First-principles data

formula; symmetry; system; method; remark; highest zone-center phonon [cm⁻¹]; observed
Ga5SbAs4; R3m; -; PET-OMat-S (machine-learned potential); without LO-TO splitting; 254; -
HfZrO4; P-4m2; at 4 GPa; CHGNet 0.3.0 (machine-learned potential); without LO-TO splitting; 632; -
Fe2Co2Pt; R3m; -; EAM (force field); without LO-TO splitting; 285; -
Co4HfTaGe4; Cmmm; -; MACE-MPA-0 (machine-learned potential); without LO-TO splitting; 341; -
ZrTiSe4; -; 2D form; LDA; without LO-TO splitting; 290; -
AgLiS; Cmcm; -; LDA; without LO-TO splitting; 420; -
InGaTe2; P6_3mc; -; SevenNet-l3i5+D3(BJ) (machine-learned potential); without LO-TO splitting; 229; -
rhombohedral perovskite potassium niobate; -; -; PBEsol; without LO-TO splitting; 568; highest zone-centre phonon = 600 cm⁻¹ (A1(TO) frequency)